Hf5TaC6 [C2/m], (131) face; DFT (r2SCAN); γ_surf: 1.79 J m⁻²
B2S2O9 [C2]; r²SCAN+rVV10; bulk modulus B_0: 42 GPa
BaFeF4 [Cmc21]; DFT (r2SCAN); cell volume per atom: 15.1 Å³ per atom [experiment: volume 15.33 Å³/atom (diffraction)]
NbGaSi [Fdd2], (113) face; DFT (r2SCAN); γ_surf: 1.88 J m⁻²
LaNi4(AsO3)(AsO5)(AsO4) [P1], (001) surface; r²SCAN+U+rVV10 (remark: may be polar); γ_surf: 1.02 J m⁻²
phosphorus (P) [C2/m], (100) face; r²SCAN+rVV10; γ_surf: 0.13 J m⁻²
Mn2Ni [I4/mmm]; r²SCAN+rVV10; net magnetic moment μ: 0.00 μ_B/atom
MgGa2SiN4 [I-42m], (110) face; r²SCAN+rVV10 (remark: from the mean of two faces 0.9 eV apart); CBM depth below vacuum (semi-local functional): 2.64 eV; ionisation potential from a semi-local functional: 6.13 eV